DFT results

Ge1 Pt1 Th1 (P63mc) by HSE06 => theoretical energy band gap 0.0 eV
L10 MnPd (P4/mmm) by PBE => maximum on-site magnetic moment 3.78 Bohr magnetons, volume magnetization μ0M 0.00 T, spin polarization ratio at the Fermi energy (absolute value) 0.0 %, ferromagnetic stabilization energy relative to the lowest competing magnetic order -263 meV per magnetic atom [lab value: MnPd (CuAuI type, P4/mmm): ordered moment = 4.4 μB (for Mn, 298 K, neutron diffraction)]
C1 Co12 Pt4 (Im-3m) by r2SCAN => maximum on-site magnetic moment 2.08 Bohr magnetons, volume magnetization μ0M 1.34 T, spin polarization ratio at the Fermi energy (absolute value) 66 %, ferromagnetic stabilization energy relative to the lowest competing magnetic order 213.6 meV per magnetic atom
Ca1 Ni4 Si2 (P42/mnm) by r2SCAN => bulk modulus K 152 GPa
F6 Hg1 Ni1 Rb2 (P4/mmm) by r2SCAN+U => formation energy -2.4 eV atom⁻¹
OsO2 (C2/m) by r2SCAN => formation energy -1.0 eV atom⁻¹ [lab value: OsO2 (P42/mnm): formation enthalpy = -294.7 kJ/mol (298 K, Kubaschewski thermochemical tables)]
Hf2SnC MAX phase by r2SCAN => formation energy -0.8 eV atom⁻¹
Mn2 Na1 Po1 Sb1 (I41md) by r2SCAN => formation energy -0.5 eV atom⁻¹